When BaPt$_2$Sb$_2$ [C2/m, #12] is calculated with r²SCAN, the a-axis length is 6.798 Å, the lattice parameter b is 6.843 Å, the c-axis lattice parameter is 10.47 Å, the mass density is 10.52 g/cm³, the mean nearest-neighbor separation is 2.841 Å and the conventional-cell β is 91.48 degrees. Measurements on BaPt2Sb2 (C2/m) find a = 6.702, b = 6.752, c = 10.474 Å (polycrystal, 295 K, powder X-ray diffraction, on the paper's own axes).